Simulation summary

When CdAl4O7 (C2/c) (+1.2% uniaxial strain along [100]) is calculated with r2SCAN (remark: doubtful), the hole eff. mass (directional harmonic avg.) is 1.598 mₑ.
We ran r2SCAN on rock-salt TiN (Fm$\bar{3}$m) ([001] axis strained by +1.6%, remaining dimensions unchanged) and found that its density of states within about 0.2 eV of the Fermi energy is 0.407 states/eV per atom and its average electron speed at the Fermi level is 7.296 10⁵ m/s.
We ran PBE on rhombohedral SbFeNi$_2$O$_6$ (R3) (remark: doubtful) and found that its density of states within about 0.2 eV of the Fermi energy is 0.241 states/eV per atom and its spin polarization P close to the Fermi level is -99.26 %.
We ran optB86b-vdW on orthorhombic TiSi (Cmmm) (+1% isotropic strain within the (010) plane) and found that its lowest optical phonon frequency at Γ (imaginary shown as negative) is 142.1 1/cm.
We ran PBE on SnSiO4 (P21) (+1% biaxial strain in the (010) plane) and found that its conduction-band effective mass is 0.54 mₑ.
When Nb$_4$AlC$_3$ MAX phase (-2.25% isotropic strain within the (11$\bar{2}$0) plane) is calculated with PBE, the density of states within about 0.4 eV of the Fermi energy is 0.292 states/eV per atom, the strain energy E$_s$ is 19.00 meV atom⁻¹ and the mean in-plane stress (negative in compression) is -10.49 GPa.
We ran PBE+D3(BJ) on orthorhombic AlB$_3$N$_4$ (Imm2) (under 1 GPa) and found that its conduction-band effective mass is 0.76 mₑ.
We ran GW (G0W0@PBE) on Ga4PAs3 (P3m1) and found that its calculated smallest valence-to-conduction band gap at the same k-point is 1.168 eV. When Ga4PAs3 (alloy, F-43m) is measured, the band gap is 1.72 eV (film, photoluminescence).